{"formula": "rhombohedral Co₄FeO₈Zn", "sg": "#160", "xc": "MACE-MPA-0 (machine-learned potential)", "mean atomic volume [Å³ per atom]": 10.4}
{"formula": "monoclinic MoSi₄W", "sg": "#12", "case": "(100) surface, slab thickness = 11.7 Å", "xc": "DFT-PBE", "E_vac − E_F [eV]": 4.46}
{"formula": "CdHg3Se2Te2", "sg": "Cmm2", "xc": "DFT-PBE", "calculated energy of the lowest unoccupied state relative to the highest occupied state [eV]": 0.000}
{"formula": "trigonal In₃Ni₂", "sg": "#164", "xc": "DFT (LDA)", "mean atomic volume [Å³ per atom]": 16.9, "experiment": "volume = 17.65 Å³/atom (diffraction)"}
{"formula": "trigonal AgCuInPd", "sg": "#156", "case": "(112̄0) surface, slab thickness = 9.1 Å", "xc": "PW91", "remark": "doubtful: it includes the strain energy of another functional's geometry", "γ_surf [J/m2]": 0.75}
{"formula": "AlInO3", "sg": "R3c", "case": "(11-20) surface, 10.3 Å film", "xc": "DFT-PBEsol", "E_vac − E_VBM [eV]": 6.65}
{"formula": "chromium orthovanadate-III", "xc": "DFT (LDA)", "largest on-site spin moment [μB]": 2.560, "experiment": "ordered moment = 2.1 μB (powder, for Cr, 4.2 K, low-resolution neutron diffraction)"}
{"formula": "cubic Fe₂Lu", "sg": "#227", "case": "copper substitutional on iron, 1 of 16 replaced", "xc": "DFT-PBEsol", "near-Fermi-level density of states (DOS, window half-width ≈ 0.4 eV) [states/eV per atom]": 0.954, "electron spin polarization in an energy window around E_F [%]": -12.60, "total magnetization of the cell [μB]": 22.67, "largest on-site spin moment [μB]": 1.748}
{"formula": "rhombohedral LaSb₂Y", "sg": "#166", "xc": "DFT-PBE", "lattice constant a [angstrom]": 4.514, "cell length c [angstrom]": 22.03, "density ρ [g cm⁻³]": 6.041, "average nearest-neighbor distance [angstrom]": 3.161, "shortest interatomic distance d_min [angstrom]": 3.133}
{"formula": "trigonal C₃NbTaV", "sg": "#156", "case": "neutral carbon self-interstitial, 24-atom simulation cell", "xc": "DFT-PBEsol", "near-Fermi-level density of states (DOS, window half-width ≈ 0.4 eV) [states/eV per atom]": 0.397}
{"formula": "Cd3SeTe2", "sg": "P63mc", "case": "neutral Se vacancy, 36-atom cell, from the pure elements", "xc": "MACE-MPA-0 (machine-learned potential)", "E_form [eV]": 2.44}
{"formula": "monoclinic Ba₂CdGe₄SiSr", "sg": "#8", "case": "neutral germanium monovacancy (next to 1 Cd and 2 Ge), 27-atom simulation cell", "xc": "DFT-PBEsol", "average outward movement of the atoms coordinating the defect site [angstrom]": -0.027, "largest displacement of a host atom [angstrom]": 0.236}
{"formula": "monoclinic MoTi", "sg": "#12", "case": "(110) surface, slab thickness = 6.9 Å", "xc": "DFT-PBE", "E_vac − E_F [eV]": 3.67}
{"formula": "bismite (bismuth(III) oxide)", "case": "(010) surface, slab thickness = 4.0 Å", "xc": "PBE+D4", "E_vac − E_CBM [eV]": 2.17}
{"formula": "trigonal CdMg₂O₄Zn", "sg": "#156", "case": "(112̄0) surface, slab thickness = 8.4 Å", "xc": "DFT-PBE", "E_vac − E_VBM [eV]": 5.61}
{"formula": "B2 GaNi", "sg": "#221", "case": "manganese substitutional on nickel, 1 of 16 replaced", "xc": "MACE-MPA-0 (machine-learned potential)", "energy of substitution [eV]": 0.64}